Q: What does PBEsol give for Cr₉Co₂Ir (Immm)?
A: The volume is 11 Å³/atom.

Q: What does PET-MAD-S 1.6 (machine-learned potential) give for Sc8Sn3GeN2 (Amm2)?
A: The volume is 20 Å³/atom.

Task: estimate the PET-OMat-S (machine-learned potential) result for Yb₂GdIn₃ (P-3m1).
Answer: volume 26 Å³/atom

Q: What does PET-MAD-S 1.6 (machine-learned potential) give for Sc₅Au₄In (P4/mmm)?
A: The volume is 20 Å³/atom.

Q: What does PET-MAD-S 1.6+D3(BJ) (machine-learned potential) give for AgCd2AlTe4 (I-42m)?
A: The volume is 32 Å³/atom.

Task: estimate the r²SCAN result for Ga₄Al₂PSb₂As₃ (P1).
Answer: volume 24 Å³/atom

Q: What does SevenNet-0 (machine-learned potential) give for Ba2MgAu6Si (R-3m)?
A: The volume is 26 Å³/atom.

Task: estimate the PBEsol result for manganese selenide (MnSe) (P6₃/mmc) (remark: not the ground state).
Answer: volume 17 Å³/atom
When MnSe (P63mc) is measured, the volume is 24.70 Å³/atom (diffraction).

Q: What does PET-OMat-S (machine-learned potential) give for Cs₂NaFeH₆ (P-3m1)?
A: The volume is 19 Å³/atom.

Task: estimate the PBEsol result for LiBaSb (P4/nmm).
Answer: volume 30 Å³/atom
As measured, LiBaSb (P63/mmc) has a volume of 31.22 Å³/atom (293 K, diffraction).

Q: What does r²SCAN give for Cd2Zn2S3Te (P3m1)?
A: The volume is 25 Å³/atom.

Task: estimate the r²SCAN result for Ag₂HgSiOTeSe₂ (Cm).
Answer: volume 24 Å³/atom